Ni2CuSn [Fm-3m] by GGA-PBEsol → cell volume per atom 13 Å³/atom; vs lab value: volume = 13.05 Å³/atom (diffraction)
hexaindium heptasulfide [P21/m], (010)-plane biaxial strain: -2.25% by r²SCAN → cell volume per atom 23 Å³/atom; vs lab value: unstrained In6S7 (P21/m): volume = 22.86 Å³/atom (diffraction)
Gd3InO [Pm-3m] by r²SCAN → formation enthalpy -1.5 eV/atom
IrNiSi [P4/nmm], under 1.5 GPa pressure by GGA-PBEsol → N(E) within ~0.2 eV of EF 0.775 states/eV per atom